DFT results

orthorhombic PbN₃Br (Pnma, #62), substitutional C impurity at the N site (C_N) (site 3 of 3), 1 of 24 replaced by r²SCAN -> unit-cell parameter a 7.987 Å, lattice parameter b 4.261 Å, unit cell dimension c 11.22 Å, avg. dopant–NN distance 1.214 Å, volumetric strain based on volume per atom 0.035 %
trigonal TlBaAs (P3m1, #156) by r²SCAN -> unit-cell parameter a 4.636 Å, unit cell dimension c 5.444 Å
delafossite LaCuO2 (R-3m), Se substituting for O, 1 in 16 by r²SCAN -> unit-cell parameter a 3.888 Å, unit cell dimension c 17.22 Å, avg. dopant–NN distance 2.085 Å, volumetric strain based on volume per atom 3.853 %
Ti4N (Cmmm), O substituting for N, 1 in 6 by r²SCAN -> unit-cell parameter a 6.924 Å, lattice parameter b 6.971 Å, unit cell dimension c 3.014 Å, avg. dopant–NN distance (6 neighbors) 2.088 Å, volumetric strain based on volume per atom -0.215 %
monoclinic Hg₆CdTe₇ (Cm, #8) by r²SCAN -> unit-cell parameter a 8.050 Å, lattice parameter b 4.646 Å, unit cell dimension c 26.70 Å
pyrite-type palladium dinitride (Pa-3, #205) by r²SCAN (remark: doubtful: the k-mesh, or the interpolation on it, may be too coarse) -> unit-cell parameter a 5.019 Å
Cr2TiTa2C5 (R3m), V substituting for Ti, 1 in 4 by r²SCAN (remark: not the ground state) -> unit-cell parameter a 3.098 Å, unit cell dimension c 36.46 Å, avg. dopant–NN distance (6 neighbors) 2.145 Å, volumetric strain based on volume per atom -0.507 %
Ruddlesden-Popper dibarium stannate (I4/mmm, #139), substitutional Nb impurity at the Sn site (Nb_Sn), 1 of 5 replaced by HSE -> unit-cell parameter a 4.160 Å, unit cell dimension c 13.22 Å, avg. dopant–NN distance (6 neighbors) 2.061 Å, volumetric strain based on volume per atom 0.073 %
YSc4InN6 (Pm) by r²SCAN -> unit-cell parameter a 5.645 Å, lattice parameter b 3.254 Å, unit cell dimension c 7.933 Å
rhombohedral CoLa₂MgO₆ (R-3, #148), substitutional Ir impurity at the Co site (Ir_Co), 1 of 4 replaced by r²SCAN -> unit-cell parameter a 5.516 Å, unit cell dimension c 13.26 Å, avg. dopant–NN distance (6 neighbors) 1.939 Å, volumetric strain based on volume per atom 1.871 %
Cu2ZnSnSe4 (I-42m), P substituting for Sn, 1 in 4 by r²SCAN -> unit-cell parameter a 5.671 Å, unit cell dimension c 11.32 Å, avg. dopant–NN distance (4 neighbors) 2.430 Å, volumetric strain based on volume per atom -1.589 %
CuZnP2O7 (C2) by r²SCAN -> unit-cell parameter a 6.717 Å, lattice parameter b 8.197 Å, unit cell dimension c 4.542 Å
monoclinic SnMn₂S₆ (C2/m, #12) by r2SCAN+rVV10 -> unit-cell parameter a 13.10 Å, lattice parameter b 3.482 Å, unit cell dimension c 8.171 Å
β-GaSe (P63/mmc) by r2SCAN+D3(BJ) -> unit-cell parameter a 3.755 Å, unit cell dimension c 16.04 Å [lab value: a = 3.755 Å (β (GaS type), β assignment uncertain)]
cubic TiTlCs₂Cl₆ (Fm-3m, #225) by r²SCAN -> unit-cell parameter a 10.92 Å
monoclinic AgCsTeS₃ (P2₁/c, #14) by GGA-PBEsol -> unit-cell parameter a 7.789 Å, lattice parameter b 10.70 Å, unit cell dimension c 8.470 Å, crystal density 4.540 g/cm3, mean nearest-neighbour distance 2.594 Å, conventional unit cell angle β 105.7 deg [lab value: a = 7.832, b = 10.803, c = 8.668 Å (on the paper's own axes)]
rhombohedral Al₂InBAs₄ (R3m, #160) by r²SCAN -> unit-cell parameter a 3.950 Å, unit cell dimension c 39.09 Å
cubic Sn₂Ir (Fm-3m, #225), substitutional Mg impurity at the Sn site (Mg_Sn), 1 of 16 replaced by r²SCAN -> unit-cell parameter a 6.353 Å, avg. dopant–NN distance (4 neighbors) 2.801 Å, volumetric strain based on volume per atom -0.385 %
Sn3PtS3Se5 (P3m1), Bi substituting for Pt, 1 in 4 by r2SCAN+rVV10 -> unit-cell parameter a 3.755 Å, unit cell dimension c 23.95 Å, avg. dopant–NN distance (6 neighbors) 2.763 Å, volumetric strain based on volume per atom 2.226 %
monoclinic ZrY₂CaAs₄ (P2/m, #10), substitutional Ba impurity at the Ca site (Ba_Ca), 1 of 4 replaced by r²SCAN -> unit-cell parameter a 7.042 Å, lattice parameter b 4.084 Å, unit cell dimension c 7.147 Å, avg. dopant–NN distance (6 neighbors) 3.030 Å, volumetric strain based on volume per atom 2.405 %
orthorhombic GaY₃S₆ (Cmc2₁, #36), substitutional In impurity at the Ga site (In_Ga), 1 of 4 replaced by HSE -> unit-cell parameter a 10.68 Å, lattice parameter b 13.31 Å, unit cell dimension c 6.480 Å, avg. dopant–NN distance (4 neighbors) 2.449 Å, volumetric strain based on volume per atom 0.801 %
hexagonal Zn₁₅Ir (P-6m2, #187), substitutional Ag impurity at the Zn site (Ag_Zn) (site 1 of 5), 1 of 45 replaced by r²SCAN -> unit-cell parameter a 5.468 Å, unit cell dimension c 8.633 Å, avg. dopant–NN distance (12 neighbors) 2.737 Å, volumetric strain based on volume per atom 0.439 %
rhombohedral Al₂Zr₂Si₂C₅ (R-3m, #166) by r²SCAN -> unit-cell parameter a 3.281 Å, unit cell dimension c 40.61 Å
rhombohedral Si₆C (R3m, #160), substitutional Ge impurity at the C site (Ge_C) (site 1 of 2), 1 of 8 replaced by r²SCAN -> unit-cell parameter a 3.674 Å, unit cell dimension c 63.47 Å, avg. dopant–NN distance (4 neighbors) 2.419 Å, volumetric strain based on volume per atom 2.113 %
Pt5NiP (P4/mmm), Cu substituting for Ni, 1 in 4 by GGA-PBEsol -> unit-cell parameter a 3.853 Å, unit cell dimension c 6.851 Å, avg. dopant–NN distance (12 neighbors) 2.757 Å
monoclinic FeNaS₂O₈ (C2/m, #12), substitutional Ru impurity at the Fe site (Ru_Fe), 1 of 4 replaced by r²SCAN (remark: not the ground state) -> unit-cell parameter a 7.996 Å, lattice parameter b 5.204 Å, avg. dopant–NN distance (6 neighbors) 2.036 Å, volumetric strain based on volume per atom -0.169 %
orthorhombic La₂Sr₂O₅ (Cmce, #64), substitutional Ba impurity at the La site (Ba_La), 1 of 8 replaced by r²SCAN -> unit-cell parameter a 12.29 Å, lattice parameter b 6.854 Å, unit cell dimension c 6.906 Å, avg. dopant–NN distance (8 neighbors) 2.732 Å, volumetric strain based on volume per atom 1.333 %
galena (lead monosulfide) (Fm-3m, #225) by r2SCAN+rVV10 -> unit-cell parameter a 5.947 Å, crystal density 7.557 g/cm3, mean nearest-neighbour distance 2.973 Å, mean separation ⟨d⟩ between lead and its 6 closest neighbors 2.973 Å [lab value: a = 5.92 Å (NaCl type, 298 K), density = 7500 kg/m³ (cubic, 299 K)]
monoclinic Y₄N₂Te₃ (C2/m, #12) by r²SCAN -> unit-cell parameter a 14.02 Å, lattice parameter b 4.099 Å, unit cell dimension c 10.65 Å, crystal density 5.370 g/cm3, mean nearest-neighbour distance 2.461 Å, conventional unit cell angle β 129.3 deg
orthorhombic Nb₂Hf₂CN₂ (Imm2, #44) by r²SCAN -> unit-cell parameter a 4.480 Å, lattice parameter b 4.484 Å, unit cell dimension c 8.957 Å
L12 AgPt₃ (Pm-3m, #221), substitutional Zr impurity at the Pt site (Zr_Pt), 1 of 24 replaced by r²SCAN -> unit-cell parameter a 3.982 Å, avg. dopant–NN distance (12 neighbors) 2.812 Å, volumetric strain based on volume per atom 1.038 %
VPd3 (Pm-3m), Al substituting for Pd, 1 in 24 by GGA-PBEsol -> unit-cell parameter a 3.841 Å, avg. dopant–NN distance (12 neighbors) 2.713 Å, volumetric strain based on volume per atom 0.248 %